Computed values

Ag2La2Si3O10 (No. 139) (in the Na2La2Si3O10 lattice) was studied in r²SCAN, where its mean electron mass equals 0.61 m_e.
ringwoodite (magnesium orthosilicate) (uniaxial [110] strain of -0.8%) was studied in GGA-PBEsol (remark: without LO-TO splitting), where its top optical phonon equals 815 cm-1. In experiments on unstrained Mg2SiO4 (Fd-3m), the highest zone-centre phonon is 834 cm⁻¹ (Raman).
In4Cl3Br (No. 123) (pressure: 3 GPa) was studied in PET-MAD-S 1.6 (machine-learned potential), where its volume equals 26.2 Å³/atom.
Cd4Se3Te (No. 156) (uniaxial [0001] strain of -3%) was studied in r²SCAN, where its mean transverse strain equals 0.968 %.
Within LDA, CoAg2Al (No. 166) is found to have a net moment of 0.41 μB/atom.
GaAl2As3 (P3m1) was studied in HSE06@PBE, where its calculated band gap equals 1.85 eV.
HfZr3O8 (No. 111) was studied in GGA-PBEsol, where its calculated smallest direct gap equals 4.186 eV.
Within GGA-PBEsol, La2YLuO6 (P3m1) (-1.5% biaxial strain in the (0001) plane) is found to have a volume of 14.2 Å³/atom.